Calculated properties

CuPt-ordered GaAlAs2 in R3m, -1% biaxial strain in the (0001) plane by PET-MAD-S 1.6 (machine-learned potential) => ΔE vs. the undeformed cell 2.131 meV atom⁻¹, avg. in-plane stress (+ = tension) -1.545 GPa
HgNa<sub>2</sub>I<sub>4</sub> in I-4 by HSE06@PBE => calculated energy band gap 3.2 eV
Ta<sub>2</sub>LiRbO<sub>6</sub> in Amm2, -2% (001) biaxial strain by HSE06@PBE => calculated energy band gap 4.4 eV
AlFe<sub>3</sub>Si in Pm-3m by PET-OMat-S (machine-learned potential) => ΔH<sub>f</sub> 0.5 eV per atom
NiCoMo<sub>2</sub>Si<sub>2</sub> in R-3m by PBEsol => average DOS within approximately ±0.2 eV of the Fermi level 0.672 states/eV per atom
Mo<sub>4</sub>HfN<sub>5</sub> in C2/m by PBE => average DOS within approximately ±0.2 eV of the Fermi level 0.363 states/eV per atom
Li2Au3F6 in C2/m by PBE => atomic volume 15 Å3/atom
CdCu<sub>2</sub>GeTe<sub>4</sub> in I-4 by PBEsol0 => calculated energy band gap 1.0 eV
2H-AlP, under 2 GPa pressure by PBEsol => atomic volume 20 Å3/atom
AlIn<sub>2</sub>ScO<sub>6</sub> in R3, +2.4% (0001) biaxial strain by HSE06 => calculated energy band gap 4.2 eV
ZnSiN<sub>2</sub> in P3m1, +1.5% (0001) biaxial strain by PBEsol => calculated energy band gap 0.6 eV
rock-salt MgO, biaxially strained by +4.5% in the (111) plane, cell otherwise fixed by PBE (remark: without LO-TO splitting) => top zone-centre optical mode 287 cm-1 [experiment: unstrained MgO (rocksalt, Fm-3m): highest zone-centre phonon = 396 cm⁻¹ (single crystal, 300 K, infrared spectroscopic ellipsometry)]
MoSiC2 in P63mc, +2% biaxial strain in the (0001) plane by PBE => lowest Γ-point phonon frequency excluding acoustic modes (imaginary reported as negative) 81.69 cm-1
SnZrBa<sub>2</sub>O<sub>6</sub> in P4/mmm, +1.2% (110) biaxial strain by SevenNet-0 (machine-learned potential) => atomic volume 15 Å3/atom
AlGa<sub>5</sub>N<sub>5</sub>P in Cm by PBE => minimum first-shell coordination distance d<sub>min</sub> of N 1.931 Å, d<sub>max</sub> from N to its first coordination shell 2.090 Å
InScO<sub>3</sub> in R3c by r2SCAN+D3(BJ)-ATM => compression modulus 185 GPa
Ni<sub>3</sub>Li<sub>4</sub>TeO<sub>8</sub> in R-3m by PBE+U => magnetic moment 0.4 μB per atom
CsGeI<sub>2</sub>Br in Pmmm, +2% (001) biaxial strain by PBEsol => m<sub>h</sub>* (harmonic average over directions) 0.350 mₑ, ΔE vs. the undeformed cell 3.877 meV atom⁻¹, avg. in-plane stress (+ = tension) 0.831 GPa
NaYF4 in R-3m by PBEsol => calculated energy band gap 6.8 eV
L10 CuNi by PBE (remark: doubtful) => average DOS within approximately ±0.2 eV of the Fermi level 1.208 states/eV per atom
TiSnSr<sub>2</sub>O<sub>6</sub> in P4/mmm by PBEsol => atomic volume 13 Å3/atom
VTi<sub>3</sub>O<sub>8</sub> in P-4m2, under 7.5 GPa pressure by PBE => average DOS within approximately ±0.4 eV of the Fermi level 0.226 states/eV per atom, electron spin polarization in an energy window around E<sub>F</sub> 87.95 %, maximum local spin moment 0.763 Bohr magnetons
Ti3AlN in Pm-3m, -1.5% uniaxial strain along [110] by HSE06 => calculated energy band gap 0.0 eV
YAgCs<sub>2</sub>Cl<sub>6</sub> in P4/mmm by PET-MAD-S 1.6 (machine-learned potential) => compression modulus 22 GPa
chalcopyrite GaAgSe<sub>2</sub> in I-42d, biaxially strained by -3.6% in the (001) plane, cell otherwise fixed by PBEsol (remark: without LO-TO splitting) => top zone-centre optical mode 268 cm-1 [experiment: unstrained GaAgSe2 (I-42d): highest zone-centre phonon = 252 cm⁻¹ (by infrared spectroscopy)]
ZrO<sub>2</sub> in Pca2<sub>1</sub>, under uniaxial strain of +1.2% in the [100] direction by HSE06@PBE => calculated energy band gap 5.9 eV [experiment: unstrained ZrO2 (phase not stated): band gap = 5.8 eV]
ordered Sn<sub>0.5</sub>Si<sub>0.5</sub>O<sub>2</sub> in Cc, applied [010]–[001] shear of +3.6% by PBEsol => calculated energy band gap 3.0 eV
alpha-cristobalite SiO<sub>2</sub> in P4<sub>1</sub>2<sub>1</sub>2 by PBEsol => atomic volume 15 Å3/atom [experiment: volume = 14.11 Å³/atom (10 K, diffraction)]
orthorhombic CaHfO3 in Pnma, +1.5% biaxial strain in the (100) plane, other dimensions held by HSE06@PBE => calculated direct gap E<sub>g</sub>,dir 6.398 eV
ZnSiPBi in R3m, at 1 GPa by PBE => calculated energy band gap 0.0 eV
In4BSc3N8 in P3m1 by LDA => average electron effective mass 0.20 mₑ
Cd4S3Te in P3m1, -3.6% biaxial strain in the (0001) plane by PBEsol (remark: without LO-TO splitting) => top zone-centre optical mode 305 cm-1